First-principles data

We ran GGA-PBEsol on La$_2$Co$_2$NiPtAs$_4$ (C222) and found that its mean interatomic distance between platinum and its 4 nearest neighbouring atoms is 2.471 Å.
When Pd2P (Fm-3m) (on the lattice of Cu2P) is calculated with r²SCAN, the wavenumber of the lowest-lying optical phonon at the Brillouin zone centre (negative if imaginary) is 214.9 cm-1, the λ is 0.637 and the average distance an electron travels between collisions at 300 K is 7.174 nm.
We ran GGA-PBEsol on La$_2$YScO$_6$ (P1) and found that its G$_H$ is 50.21 GPa, its E$_{Hill}$ is 134.2 GPa, its highest zone-center phonon frequency of the computed cell is 583.8 cm-1, its ΔE$_{mix}$ vs. R$\bar{3}$ Y$_3$ScO$_6$ and R$\bar{3}$ La$_3$ScO$_6$ is 11.02 meV per atom, its Hill-averaged Poisson ratio is 0.337 and its polycrystalline longitudinal sound velocity is 6.090 km/s.
We ran TM on Cs$_2$AcLaSe$_2$S$_2$ (P2/m) (remark: doubtful) and found that its conduction-band effective mass is 0.53 m₀.
When CuPt$_2$NiAl$_4$ (Cmmm) is calculated with HSE06, the electronic density of states near the Fermi level (within about 0.2 eV) is 0.252 states/eV per atom.
We ran r²SCAN on MnP-type NiSi (Pnma) ((001)-plane biaxial strain: +1.5%) and found that its first-shell Si bond distance (max.) is 2.688 Å and its strain perpendicular to the (001) plane is -1.457 %.
We ran PET-OMAD-S (machine-learned potential) on SiS$_2$ (Pna2$_1$) and found that its V/N is 21.6 Å^3/atom. Measurements on SiS2 (I-42d) find a volume of 21.34 Å³/atom (diffraction).
When Mg$_2$SiO$_4$ (P$\bar{3}$m1) ((0001)-plane biaxial strain: +2%) is calculated with HSE06+BSE, the exciton binding energy (lowest direct state) is 0.734 eV and the index of refraction at 589 nm (excitons included) is 1.718. As measured, unstrained Mg2SiO4 (forsterite) has a refractive index of 1.67 (at 589 nm, single value for birefringent crystal).